Calculated properties

| crystal | space group | system | observed | functional | remark | result |
|---|---|---|---|---|---|---|
| MgMn4S6 | R-3 | - | - | DFT-PBEsol | - | density of electronic states g(E) within roughly 0.4 eV on either side of the Fermi level 0.554 states/eV per atom; spin polarisation near the Fermi level -2.45 %; maximum atom-resolved spin moment 3.117 Bohr magnetons |
| CdCoO2 | R3m | - | - | MACE-MPA-0 (machine-learned potential) | not the ground state; without LO-TO splitting | highest optical phonon frequency at Γ 513 cm^-1 |
| hexagonal Ba2H3NO6 | P-62m | (0001) plane strained biaxially by +3.6%, remaining dimensions unchanged | - | DFT-PBEsol | - | theoretical band gap Eg 2.96 eV |
| Sc2CaTiO6 | R3 | - | - | SevenNet-l3i5 (machine-learned potential) | - | softest optical mode frequency at q = 0 (negative if unstable) 153.2 cm^-1 |
| tetragonal barium copper zirconium oxide (BaCuZrO4) | I4mm | - | - | DFT-r2SCAN | doubtful: it includes the strain energy of another functional's geometry | ΔHf -2.52 eV atom⁻¹ |
| monoclinic ordered Ca0.5Ba0.5O2 | P2_1/c | - | - | MACE-MPA-0+D3(BJ) (machine-learned potential) | - | G_Hill 29.79 GPa; VRH-averaged elastic modulus E 80.39 GPa; maximum zone-centre vibrational frequency of the computational cell 907.9 cm^-1; Poisson's ratio νH in the Hill approximation 0.349; longitudinal acoustic velocity (polycrystalline average) 5.443 km s⁻¹; transverse wave speed cT in a polycrystalline solid 2.620 km s⁻¹ |
| cubic arsenic (As) | Pm-3m | - | - | LAK | - | density of electronic states g(E) within roughly 0.2 eV on either side of the Fermi level 0.386 states/eV per atom; average band velocity magnitude at EF 16.80 10⁵ m/s |
| orthorhombic manganese zinc tin oxide (MnZnSnO4) | Pnma | - | - | PBE+U | - | magnetization M 0.00 μB per atom |
| tetragonal H2KN | I-4 | under 2 GPa | H2KN (P21/m) at ambient pressure: volume = 13.86 Å³/atom (diffraction) | DFT-PBEsol | - | atomic volume 15.9 Å³ per atom |
| Cd2HgTe3 | C222 | - | - | Stillinger-Weber (force field) | - | atomic volume 33.9 Å³ per atom |
| anatase (titanium dioxide) | - | (100) plane strained biaxially by -3%, remaining dimensions unchanged | unstrained TiO2 (anatase, I41/amd): highest zone-centre phonon = 639 cm⁻¹ (powder, Raman) | Buckingham (force field) | without LO-TO splitting | highest optical phonon frequency at Γ 985 cm^-1 |
| monoclinic rubidium lithium nickel fluoride (Rb2LiNi3F12) | C2/m | - | - | PBE+U | - | a-axis lattice constant 12.00 Å; lattice parameter b 7.229 Å; c-axis length 7.018 Å; conventional unit-cell parameter β 122.8 ° |
| cubic YCu intermetallic | Pm-3m | - | a = 3.476 Å | DFT-PBEsol | - | a-axis lattice constant 3.425 Å; crystal density 6.302 g/cc; average nearest-neighbor distance 2.966 Å; shortest Cu–neighbor distance in the first coordination shell 2.966 Å; maximum distance from Cu to its first-shell neighbors 2.966 Å |
| trigonal gallium aluminum nitride (Ga2AlN3) | P3m1 | under 3 GPa | - | PW91 | - | harmonic average of the effective mass of holes over crystal directions 0.621 m0 |
| hexagonal ordered AlSe0.5S0.5 | P-6m2 | +1.6% isotropic strain within the (0001) plane | - | HSE06@PBE | - | theoretical minimum direct band gap 2.907 eV |
| monoclinic ordered In0.125Ga0.875P0.625As0.375 | Cm | +2% uniaxial strain parallel to [010] | - | GFN1-xTB (tight binding) | - | atomic volume 23.4 Å³ per atom |
| WMo2VTe8 | Pm | - | - | PBE+D3(BJ) | - | ΔHf -0.23 eV atom⁻¹ |
| tetragonal CCd4F4 | I4/mmm | - | - | SevenNet-l3i5 (machine-learned potential) | - | softest optical mode frequency at q = 0 (negative if unstable) -52.73 cm^-1 |
| cubic AuIn3 intermetallic | Pm-3n | - | - | optB88-vdW | - | atomic volume 25.2 Å³ per atom |
| tetragonal ordered Sc0.5Al0.5N | P4/mmm | under 9 GPa | - | DFT-PBE | - | atomic volume 9.8 Å³ per atom |
| monoclinic tantalum tungsten sulfide (TaW3S8) | Cm | -2% isotropic strain within the (100) plane | - | DFT-PBE | doubtful | density of electronic states g(E) within roughly 0.4 eV on either side of the Fermi level 0.241 states/eV per atom |
| trigonal ordered Cs0.5Na0.5I | P-3m1 | - | - | MACE-MPA-0 (machine-learned potential) | - | softest optical mode frequency at q = 0 (negative if unstable) 42.25 cm^-1 |
| rhombohedral PtAu intermetallic | R-3m | - | - | DFT-PBE | - | density of electronic states g(E) within roughly 0.4 eV on either side of the Fermi level 0.628 states/eV per atom |
| tetragonal B2Mo5Si | I4/mcm | - | volume = 12.47 Å³/atom (diffraction) | PET-MAD-S 1.6 (machine-learned potential) | - | atomic volume 12.6 Å³ per atom |
| rock salt aluminum nitride | - | -1% isotropic strain within the (001) plane | AlN (F-43m): highest zone-centre phonon = 646 cm⁻¹ (film, infrared spectroscopic ellipsometry) | PET-MAD-S 1.6+D3(BJ) (machine-learned potential) | without LO-TO splitting | highest optical phonon frequency at Γ 510 cm^-1 |
| trigonal CN2V6 | P312 | - | - | PET-MAD-S 1.6 (machine-learned potential) | - | compression modulus 252 GPa |
| 2H-barium manganite | P6_3/mmc | AFM, alternating (0001) planes | - | DFT-PBEsol | - | magnetization M 0.00 μB per atom |
| KTl2AsO4 | I-42m | - | - | DFT-PBEsol | without LO-TO splitting | highest optical phonon frequency at Γ 747 cm^-1 |
| hexagonal lithium gallate (LiGaO2) | P6_3/mmc | - | - | DFT-r2SCAN | - | ΔHf -1.97 eV atom⁻¹ |
| CdZnO2 | R3m | -1% biaxial strain in the (0001) plane | - | PET-OMat-S (machine-learned potential) | - | atomic volume 14.4 Å³ per atom |
| rhombohedral tin arsenide (Sn4As3) | R-3m | +2.4% uniaxial strain parallel to [1-100] | unstrained Sn4As3 (laitakarite type, R-3m): band gap = 0 eV (a metal, no gap) | optB88-vdW | - | theoretical band gap Eg 0.00 eV |
| tetragonal magnesium titanate (MgTiO3) | P4mm | - | - | PBE+U | - | conduction-band effective mass 0.52 m0 |